Calculated properties

Within r2SCAN meta-GGA, HfTiAgCu (space group P4mm) is found to have a density of 9.856 g/cm³, a mean distance to the nearest neighbour of 2.742 Å, a lattice constant a of 3.276 Å, a lattice constant c of 6.244 Å and a mean distance from the Ag site to its 14 nearest neighbours of 2.952 Å.
silicon tetrafluoride (space group I-43m) was studied in r2SCAN+D3(BJ), where its density equals 2.332 g/cm³, its mean distance to the nearest neighbour equals 1.561 Å, its shortest distance from Si to its first shell of neighbours equals 1.561 Å and its longest distance from Si to its first shell of neighbours equals 1.561 Å. When it is measured, the density is 2.18 g/cm³.
HgZn2S3 (space group P63mc) was studied in r2SCAN meta-GGA, where its density equals 5.491 g/cm³, its mean distance to the nearest neighbour equals 2.365 Å, its lattice constant a equals 3.907 Å, its lattice constant c equals 19.56 Å and its mean distance from the Hg site to its 4 nearest neighbours equals 2.524 Å.
MgIrCu2 (space group P4/mmm) was studied in r2SCAN meta-GGA, where its density equals 10.74 g/cm³, its mean distance to the nearest neighbour equals 2.650 Å, its lattice constant a equals 3.781 Å, its lattice constant c equals 3.715 Å and its mean distance from the Ir site to its 12 nearest neighbours equals 2.658 Å.
CaIrSi3 (space group I4mm) was studied in DFT (PBEsol), where its density equals 6.150 g/cm³, its mean distance to the nearest neighbour equals 2.494 Å, its lattice constant a equals 4.168 Å, its lattice constant c equals 9.841 Å and its mean distance from the Ca site to its 17 nearest neighbours equals 3.219 Å. Experimentally, it has a = 4.183, c = 9.873 Å (tetragonal, noncentrosymmetric CeRhSi3 type, 100 K, synchrotron powder XRD).
YCo2BGe (space group I4mm) was studied in r2SCAN meta-GGA, where its density equals 7.158 g/cm³, its mean distance to the nearest neighbour equals 2.259 Å, its lattice constant a equals 3.716 Å, its lattice constant c equals 9.751 Å and its mean distance from the Y site to its 12 nearest neighbours equals 2.919 Å.
HfZr3Cu2 (space group P4mm) was studied in r2SCAN meta-GGA, where its density equals 8.384 g/cm³, its mean distance to the nearest neighbour equals 2.838 Å, its lattice constant a equals 3.200 Å, its lattice constant c equals 11.20 Å and its mean distance from the Cu site to its 12 nearest neighbours equals 2.966 Å.
Within r2SCAN meta-GGA, CdAlB4 (space group P6/mmm) is found to have a density of 5.163 g/cm³, a mean distance to the nearest neighbour of 2.023 Å and a lattice constant a of 3.059 Å.
Within r2SCAN meta-GGA, HfPtZn2 (space group Fm-3m) is found to have a density of 13.66 g/cm³, a mean distance to the nearest neighbour of 2.710 Å, a lattice constant a of 6.259 Å and a mean distance from the Zn site to its 12 nearest neighbours of 2.850 Å.
Within HSE06 hybrid DFT, MgZn3Ge4As8 (space group P1) is found to have a density of 4.947 g/cm³, a mean distance to the nearest neighbour of 2.446 Å, a lattice constant a of 6.628 Å, a lattice constant b of 6.940 Å, a lattice constant c of 8.104 Å and a mean distance from Zn to its 4 nearest neighbours of 2.485 Å.
K2TaNb5O16 (space group P1) was studied in r2SCAN meta-GGA, where its density equals 5.130 g/cm³, its mean distance to the nearest neighbour equals 1.923 Å, its lattice constant a equals 5.289 Å, its lattice constant b equals 7.775 Å, its lattice constant c equals 7.866 Å and its mean distance from the K site to its 6 nearest neighbours equals 2.631 Å.
Within r2SCAN meta-GGA, YAgS2 (space group P212121) is found to have a density of 4.872 g/cm³, a mean distance to the nearest neighbour of 2.642 Å, a lattice constant a of 4.082 Å, a lattice constant b of 6.596 Å, a lattice constant c of 13.21 Å and a mean distance from the S site to its 5 nearest neighbours of 2.701 Å.
Y3InO6 (space group R3) was studied in HSE06 hybrid DFT, where its density equals 5.653 g/cm³, its mean distance to the nearest neighbour equals 2.189 Å, its lattice constant a equals 5.695 Å, its lattice constant c equals 14.98 Å, its mean distance from In to its 6 nearest neighbours equals 2.212 Å and its mean distance from Y to its 6 nearest neighbours equals 2.283 Å.
Within r2SCAN meta-GGA, LaHfNi2 (space group Amm2) is found to have a density of 9.493 g/cm³, a mean distance to the nearest neighbour of 2.675 Å, a lattice constant a of 4.292 Å, a lattice constant b of 3.450 Å, a lattice constant c of 10.27 Å and a mean distance from the Hf site to its 7 nearest neighbours of 2.794 Å.
NbSi2C3 (space group P3m1) was studied in r2SCAN meta-GGA, where its density equals 4.397 g/cm³, its mean distance to the nearest neighbour equals 1.931 Å, its lattice constant a equals 3.161 Å, its lattice constant c equals 8.078 Å and its mean distance from the Nb site to its 4 nearest neighbours equals 2.078 Å.
VMoSi2C4 (space group P3m1) was studied in DFT (PBEsol), where its density equals 4.727 g/cm³, its mean distance to the nearest neighbour equals 1.900 Å, its lattice constant a equals 3.093 Å, its lattice constant c equals 10.65 Å and its mean distance from the V site to its 4 nearest neighbours equals 1.922 Å.